GGA-PBEsol predicts that SiGe (space group P$\bar{6}$m2, #187) (under uniaxial strain of -1% in the [11$\bar{2}$0] direction) (remark: without LO-TO splitting) has a top zone-centre optical mode of 463 cm⁻¹. Experiment gives Si0.5Ge0.5 (diamond-type random alloy, Fd-3m) a highest zone-centre phonon of 490 cm⁻¹ (film, 300 K, Raman scattering).

WC predicts that HfZr$_{3}$O$_{8}$ (space group Pmmm, #47) (external pressure of 6 GPa) has a m$_{e}$* of 0.80 m_0.